Calculated properties

* Na2ZrS3 (space group C2/m): r2SCAN+D3 magnetic moment 0.0 μB per atom
* HfNb2B4 (space group Immm): r2SCAN meta-GGA formation energy from the elements -0.9 eV/atom
* Cs2In3Sb3Te (space group Cm): HSE06 hybrid DFT theoretical Eg 1.2 eV
* SrReRhSi2 (space group P4/nmm): r2SCAN meta-GGA magnetic moment 0.0 μB per atom
* Na2Co3S6 (space group P-31m): DFT (PBE) relative contribution of sulfur p orbitals to the density of states at the Fermi energy 50 %
* CeIr5Ge2 (space group Immm): r2SCAN meta-GGA V/N 17 Å^3/atom
* CdXe2Br2 (space group P-3m1): HSE06 hybrid DFT theoretical Eg^dir 4.52 eV
* ZrGeTe (space group P4/nmm): r2SCAN meta-GGA V/N 24 Å^3/atom [measured: volume = 21.42 Å³/atom (diffraction)]
* ordered Cl2BrO (space group C2): r2SCAN+D3 V/N 28 Å^3/atom
* SmTaO4 (space group P2/c): a learned potential, at 300 K with vibrations, on a structure that the potential relaxed and DFT didn't vibrationally corrected equilibrium volume at room temperature (machine learning interatomic potential) 12.80 Å^3/atom
* K3CoO4 (space group I-42m): r2SCAN+U theoretical Eg^dir 1.39 eV
* chromium tantalate (space group Cmmm): r2SCAN+U+rVV10 magnetic moment 0.0 μB per atom
* NaAg(CN)2 (space group C2/m): HSE06 hybrid DFT theoretical Eg 3.7 eV
* Li6Ca3(BO3)4 (space group P312): r2SCAN meta-GGA V/N 10 Å^3/atom
* rock salt lanthanum antimonide (space group Fm-3m): HSE06 with spin-orbit coupling bandgap calculated using HSE06 with SOC 0.00 eV, E_inv (HSE06, negative for inverted bands) 0.13 eV
* α-barium pentafluoroaluminate: r2SCAN meta-GGA formation energy from the elements -4.1 eV/atom